Simulation summary

Formula  Space group  System  Method  Remark  Result  lab value
CaV2O(PO4)2  Pnma  -  r²SCAN+U  -  enthalpy of formation -2.79 eV per atom  -
GeV2O6  P42/mnm  -  r²SCAN+U  -  size of the bipolar splitting 0.00 eV  -
half-Heusler NbFeSb  -  -  r2SCAN  -  enthalpy of formation -0.26 eV per atom  -
MnFe4  Fmmm  (101) facet  r2SCAN  -  surface energy σ 2.12 J/m²  -
TiNb2C2  C2/m  (131) facet  r2SCAN  -  surface energy σ 2.13 J/m²  -
Mg5Te4Se  P3m1  (10-10) surface  r²SCAN+rVV10  -  surface energy σ 0.44 J/m²  -
Fe3Pd8  C2/m  -  r2SCAN  -  mass per unit volume 10.73 g/cm3; energy above the lowest-energy combination of other phases 7 meV atom⁻¹; crystal binding energy relative to isolated atoms 4.41 eV per atom; density of states at the Fermi level 0.49 per eV per atom  -
Sr2NdMn3O9  C2/c  -  PBEsol+DMFT at 600 K  4f levels left out; 4f moments left out  minimum of the magnetic-ion character at the VBM and at the CBM (DMFT, 0 if gapless or if the gap is set by a wide band) 0.00 %; average long-lived magnetic moment of the Mn atoms from DMFT 3.24 μB  -
In2S3  R-3c  (0001) surface  r2SCAN  -  IP 6.86 eV  -
Ba3In2O5Cl2  I4/mmm  -  r2SCAN  -  net spin moment 0.00 μB per atom  -
LiTlO2  I41/amd  -  HSE06  -  theoretical electronic band gap 1.24 eV  -
Sc2Ni3Si4  Cmce  -  the RPA on the bulk modulus (on r²SCAN's orbitals)  -  random phase approximation (RPA) bulk modulus B 151 GPa  -
YAlS3  Ama2  -  HSE06  -  theoretical minimum direct energy gap 3.28 eV  -
Ag2SnF7  C2/c  -  r²SCAN+rVV10  -  mass per unit volume 4.63 g/cm3; energy above the lowest-energy combination of other phases 52 meV atom⁻¹; crystal binding energy relative to isolated atoms 3.57 eV per atom  -
Sr2CaUO6  P21/c  -  r2SCAN  -  mass per unit volume 5.98 g/cm3; energy above the lowest-energy combination of other phases -18 meV atom⁻¹; crystal binding energy relative to isolated atoms 6.21 eV per atom  -
ScNi5P2  Immm  -  r2SCAN  the magnetic order is undecided  net spin moment 0.12 μB per atom  -
B6O  R-3m  -  r2SCAN  -  shear modulus 220 GPa; Young's modulus 504 GPa  shear modulus 207 GPa (polycrystal, 99% dense, pulse-echo ultrasound), Young's modulus 484 GPa (polycrystal, 99% dense, pulse-echo ultrasound)
Sr2Cu6As5  I4/mmm  (105) surface  r2SCAN  -  surface energy σ 0.54 J/m²  -
Fe2B7  Pbam  -  r2SCAN  -  enthalpy of formation -0.10 eV per atom  -
Cr5Ga  P-3m1  (01-12) facet  r2SCAN  -  WF 4.64 eV  -
RhSn  Pnma  -  r2SCAN  -  net spin moment 0.00 μB per atom  -
Pt5AgSi  P4/mmm  (113) facet  r2SCAN  -  surface energy σ 1.63 J/m²  -
MgMnF6  R-3  -  r²SCAN+U  the magnetic order is undecided  net spin moment 0.38 μB per atom  -
InAl2Sb3  Cc  -  r²SCAN+rVV10  -  mass per unit volume 4.80 g/cm3; energy above the lowest-energy combination of other phases 1 meV atom⁻¹; crystal binding energy relative to isolated atoms 3.31 eV per atom  -